r2SCAN+SOC gives W₂VGe₃Si₃ (space group I4mm, No. 107) a theoretical band gap Eg of 0.00 eV.
MVS predicts that the (001) face of Ni₄CaGe₆ (space group I4̄2m, No. 121) (13.1 Å film) has a work function φ of 4.55 eV.
PET-OMat-S (machine-learned potential) gives AgCr₂S₄ (space group C2/m, No. 12) a V/N of 18.5 Å³/atom.
PET-OMat-S+D3(BJ) (machine-learned potential) predicts that the (100) surface of K5HBr4 (space group I4/mmm) (9.2 Å film) has a γ_surf of 0.29 J m-2.
SCAN+rVV10 predicts that a neutral vacant Sb site (4-fold site) in LaMgSb₂ (space group P4/nmm, No. 129) (32-atom cell, from the pure elements) (remark: doubtful: it includes the strain energy of another functional's geometry) has an E_form of 2.80 eV.
r²SCAN predicts that the (11-20) surface of CdHg2Zn2S5 (space group R3m) (4.0 Å film) has a VBM depth below vacuum of 6.05 eV.
HSE06 gives the (001) face of PtCaSi (space group P2₁3, No. 198) (9.5 Å film) a work function φ of 3.79 eV.
PET-OMat-S (machine-learned potential) gives AgBaSF (space group P4/nmm, No. 129) a V/N of 21.7 Å³/atom.
HSE06 gives a neutral Pt-on-Ir antisite defect in Al₅PtCo₂Ir₂ (space group C2/m, No. 12) (30-atom cell, from the pure elements) (remark: doubtful: it includes the strain energy of another functional's geometry) an E_form of -0.04 eV.
optB88-vdW predicts that the (100) surface of SrIrCoSi2 (space group I-4m2) (6.0 Å film) has a work function φ of 3.49 eV.
r2SCAN+D3(BJ) predicts that a neutral F vacancy (site 2 of 3) in PtInF6 (space group P-1) (32-atom cell) (remark: doubtful: the average over energy may be far from the value at the Fermi level itself, and can even change the other way) has a mean density of states in a window of roughly ±0.4 eV centred on EF of 0.193 states/eV per atom.
SCAN+rVV10 predicts that the (001) face of Pb₃SeTe₂ (space group P4/nmm, No. 129) (18.8 Å film) has an electron affinity (EA) of 3.80 eV.
PBEsol gives a neutral Rh self-interstitial in RhSrGe₂Si (space group I4mm, No. 107) (25-atom cell) a mean density of states in a window of roughly ±0.4 eV centred on EF of 0.402 states/eV per atom.
SevenNet-l3i5 (machine-learned potential) gives Al₂CuAg₂ (space group R3m, No. 160) a V/N of 16.0 Å³/atom.
HSE06 gives a (11-20) film of Ge4C (about 7 Å thick ({110} on the underlying cubic axes), with Si for the outermost Ge) a theoretical band gap Eg of 0.00 eV.
HSE06 gives the (010) face of ordered Mg₀.₅Cd₀.₅S₀.₅Se₀.₅ (space group Pm, No. 6) (14.6 Å film) a theoretical lowest direct bandgap of 2.999 eV.
PBEsol+DMFT gives AlAuNiZr (space group P3̄m1, No. 164) a maximum PM-phase persistent d-shell moment of 0.060 μB, a largest instantaneous d-shell magnetic moment of 1.024 μB and a m*/m_band of 1.099.
r²SCAN predicts that Pt on the Ru site in L21 AlRu₂Nb (1 in 16) has a mean density of states in a window of roughly ±0.4 eV centred on EF of 0.369 states/eV per atom.
HSE06 gives the (100) face of AlNaI₄ (space group I4̄, No. 82) (10.7 Å film) a theoretical lowest direct bandgap of 4.920 eV.
HSE06 predicts that a neutral Sr-on-I antisite defect in SrKBrI₂ (space group Cmcm, No. 63) (30-atom cell) has a theoretical maximum gap around the Fermi energy of 2.832 eV, a net spin magnetization integrated over the cell of 1 μB and a largest single-site spin moment (m_max) of 0.112 μB.
r²SCAN predicts that the (100) face of Ti₂PdGe₂ (space group P4/mbm, No. 127) (12.8 Å film) has a mean density of states in a window of roughly ±0.2 eV centred on EF of 0.766 states/eV per atom.
HSE06 gives a neutral Cd-on-Zn antisite defect in ordered Cd₀.₂₅Hg₀.₅Zn₀.₂₅Te (space group P4̄m2, No. 115) (32-atom cell, from the pure elements) an E_form of 0.01 eV.
PBEsol gives a neutral vacant Zn site (14-fold site) in Zn₈Co₄Hf (space group C2/m, No. 12) (26-atom cell) a mean density of states in a window of roughly ±0.4 eV centred on EF of 0.727 states/eV per atom, a spin polarization near EF of -30.45 %, a net spin magnetization integrated over the cell of 6.59 μB and a largest single-site spin moment (m_max) of 0.983 μB.
PBEsol predicts that Al₃AuY₃Si₂ (space group P6̄2m, No. 189) has a V/N of 19.3 Å³/atom.
SCAN+rVV10 predicts that the (101) face of MnKCl₃ (space group P4/mbm, No. 127) (8.1 Å film) (remark: not the ground state) has a theoretical band gap Eg of 3.58 eV.
PBEsol gives a neutral Mn vacancy (next to 2 Mn and 6 Sb) in Mn4SnSb3 (space group P-6m2) (32-atom cell) a mean outward relaxation of the nearest neighbours around the defect of -0.045 Å and a maximum host-atom displacement of 0.068 Å.
PBEsol gives V substituting for Mn in MnGaGe (space group P4/nmm) (1 in 8) a ΔE_sub of -0.14 eV.
r²SCAN predicts that NbAu2 (space group Cmcm) has a cell parameter a of 8.587 Å, a unit-cell parameter b of 5.031 Å and a cell parameter along the c axis of 4.820 Å.
WC predicts that the (100) surface of Ag2InGaTe4 (space group I-42m) (15.7 Å film) has a theoretical band gap Eg of 0.49 eV. Experiment gives AgGa0.5In0.5Te2 (alloy, I-42d) a band gap of 1.12 eV (film, 295 K, optical absorption edge).
PBEsol gives the (112̄0) face of hematite (Fe₂O₃) (4.7 Å film) a mean density of states in a window of roughly ±0.2 eV centred on EF of 0.762 states/eV per atom, a spin polarization near EF of -96.42 % and a largest single-site spin moment (m_max) of 2.428 μB.
LDA predicts that a neutral vacant Si site (site 2 of 5) in ordered Sn₀.₂₅Si₁.₂₅Ge₀.₅C (space group Pm, No. 6) (24-atom cell) (remark: doubtful) has a mean density of states in a window of roughly ±0.4 eV centred on EF of 0.146 states/eV per atom.
rev-vdW-DF2 gives Hf3Te2 (space group I4/mmm) a mean density of states in a window of roughly ±0.4 eV centred on EF of 0.604 states/eV per atom.